Computed values

[r2SCAN meta-GGA] H2 Pd3 (R3̄c): ρ = 10.57 g/cm³, decomposition energy ΔE_d (compound minus competing phases) = 27 meV atom⁻¹, atomization energy per atom = 3.46 eV per atom, total density of states (TDOS) at E_F = 0.26 per eV per atom
[r2SCAN meta-GGA] Nb1 O4 Sc1(112) surface (I4̄m2): E_surf = 1.03 J/m^2
[HSE06+D3] C1 Hf2 S2 (R3̄m): volume per atom = 16.7 Å3/atom
[r2SCAN+rVV10] Cl6 Rb1 V1(211̄) surface (C2/c): E_surf = 0.21 J/m^2
[AMSET without the carriers' screening of phonons (r2SCAN's bands fitted to HSE06's, with spin-orbit coupling)] As2 Be3 (P4₂/nmc), temperature: 900, bands: hse06, carriers: holes, doping: 19: hole mobility at 900 K (AMSET) = 45 cm2/V·s, AMSET hole mobility along the second-best axis at 900 K = 45 cm2/V·s, Fröhlich scattering fraction for holes in the impurity-free crystal at 900 K = 94 %, polar optical phonon scattering rate of holes in the pure crystal at 900 K = 95.4 per ps, hole mobility at p = 10¹⁹ cm⁻³ and 900 K (AMSET) = 39 cm2/V·s, electrical conductivity σ computed with AMSET for 10¹⁹ cm⁻³ hole doping at 900 K = 62 S/cm
[r2SCANh] hexagonal BaTiO3 (P63/mmc): volume per atom = 13.1 Å3/atom [expt.: volume = 13.21 Å³/atom (296 K, diffraction)]
[HSE06 hybrid DFT] Ca1 N2 Sn1 (Pca2₁): calculated E_g (direct) = 2.14 eV [expt.: Ca1 N2 Sn1 (R-3m): band gap = 2.3 eV (UV-vis diffuse reflectance)]
[r2SCAN+rVV10] BiSiTe3 (R-3), temperature: 300: maximum directional lattice thermal conductivity at 300 K from the Boltzmann transport equation with r2SCAN = 2.75 W/(m·K), direction-averaged phonon thermal conductivity of the isotopically pure crystal at 300 K from the Boltzmann transport equation with r2SCAN = 2.10 W/(m·K), 4-phonon to total scattering rate ratio for heat-carrying modes (phonon BTE, r2SCAN, 300 K) = 7.1 %, phonon mean free path at 50% cumulative lattice thermal conductivity at 300 K (BTE, r2SCAN) = 51.5 nm, lattice contribution to the thermal conductivity along a at 300 K (Boltzmann transport, r2SCAN functional) = 2.75 W/(m·K), lattice thermal conductivity along the b axis at 300 K (BTE, r2SCAN) = 2.75 W/(m·K) [expt.: thermal conductivity = 1.01 W/(m K) (polycrystal, 310 K, less the electrons' part)]
[r2SCAN meta-GGA] Al1 Be4 Fe1 (F4̄3m): largest atom-resolved magnetic moment = 1.82 μB, abs(P(E_F)) = 0.00 %
[HSE06 hybrid DFT] Au2 Mg1 Si1 Te4 (I4̄2m): calculated E_g (direct) = 0.71 eV
[r2SCAN+U+rVV10] O1-NiO2 (P-3m1): bulk modulus B_0 = 85 GPa
[rev-vdW-DF2] Cl1 F2 Nd1 (R3̄m): ρ = 5.04 g/cm³, decomposition energy ΔE_d (compound minus competing phases) = 9 meV atom⁻¹
[r2SCAN meta-GGA] B4 Mo1 Ni2 Ta2 Tc1 (Pmm2): r2SCAN square-wire resistivity ρ (w = 8 nm, T = 300 K) = 43.4 μΩ·cm
[strained cells' levels (r2SCAN, without spin-orbit coupling)] Ni3 O14 Pd1 Tl4 (R3̄m), temperature: 900, bands: hse06, carriers: electrons, doping: 19: deformation potential constant E_1 for electrons = 3.2 eV
[r2SCAN meta-GGA] Al3 Ga4 Ge16 Sr4 (P4̄3n): total magnetic moment per atom = 0.00 μ_B/atom
[r2SCAN+rVV10] Pb4 Sr1 Te5 (R3̄m): ρ = 7.42 g/cm³, decomposition energy ΔE_d (compound minus competing phases) = 7 meV atom⁻¹, atomization energy per atom = 3.48 eV per atom